First-principles data

Formula & Space group & System & observed & Method & Remark & Result \\
\hline
zinc blende GeC & F$\bar{4}$3m & - & - & DFT-r2SCAN & - & K$_0$ 188 GPa \\
ordered SrHf$_{0.5}$Ti$_{0.5}$O$_3$ & Pmm2 & - & - & DFT-PBE & - & CBM effective mass 2.17 m₀ \\
rutile-type MnF$_2$ & - & - & a = 4.873, c = 3.31 Å (tetragonal, distorted rutile), density = 3.97 g/cm³ (rutile, X-ray density from lattice constants, X-ray diffraction) & DFT-PBEsol & not the ground state & unit cell dimension a 4.892 Å; c-axis length 3.317 Å; volumetric mass density 3.889 g/cm^3; mean NN distance 2.112 Å; minimum first-shell distance around F 2.112 Å; first-shell F bond distance (max.) 2.136 Å \\
Nb4Se3 & R-3m & - & - & GFN1-xTB (tight binding) & - & elastic stiffness constant C$_{44}$ 17.37 GPa; VRH Poisson's ratio 0.324; polycrystalline longitudinal elastic wave velocity v$_l$ 3.139 km s⁻¹; speed of sound (shear waves, polycrystal) 1.603 km s⁻¹; θ$_D$^el 202.1 K \\
PtRbCsI$_6$ & F$\bar{4}$3m & -2.4% biaxial strain in the (111) plane & - & revTPSS & - & theoretical band gap 0.6 eV \\
Pt6GeSb & I4mm & - & - & DFT-PBEsol & doubtful: it includes the strain energy of another functional's geometry & formation energy per atom -0.2 eV per atom \\
Mn2Co4GaPb & R-3m & - & - & DFT-PBEsol & - & V/N 12 Å^3/atom \\
InAgI$_2$ & - & atomically thin sheet, +1.6% uniaxial strain along a shortest lattice vector & - & HSE06@PBE & - & conduction band minimum below the vacuum level 3.2 eV \\
fluorite SiO$_2$ & - & - & - & DFT-r2SCAN & doubtful: it includes the strain energy of another functional's geometry & relative energy vs. the P43212 polymorph 1296 meV/atom \\
ordered Sr$_{0.5}$Ca$_{0.5}$CO$_3$ & Pmc2$_1$ & +1.5% biaxial strain in the (001) plane & - & DFT-r2SCAN & - & theoretical direct gap E$_g$,dir 5.494 eV \\
AlN & - & - & band gap = 6.2 eV (wurtzite, 300 K, direct) & GW (G0W0 from LDA) & - & theoretical direct gap E$_g$,dir 5.659 eV \\
AlBa$_3$As$_3$ & Cmce & - & - & DFT-PBEsol & - & first-shell Al bond distance (max.) 2.512 Å \\
GeMgO$_2$ & P2$_1$/m & - & - & PW91 & - & orientationally averaged effective hole mass (harmonic average) 1.069 m₀ \\
LaSc2BO6 & R32 & - & - & DFT (LDA) & doubtful: it includes the strain energy of another functional's geometry & formation energy per atom -3.3 eV per atom \\
Ni & Fm-3m & +1.5% biaxial strain in the (111) plane & unstrained Ni (Fm-3m): saturation moment per atom = 0.606 μB (extrapolated to 0 K) & DFT (LDA) & - & net spin moment 0.6 μ_B/atom \\
BN & Fm-3m & - & BN (F-43m): volume = 5.91 Å³/atom (diffraction) & optB88-vdW & - & V/N 5 Å^3/atom \\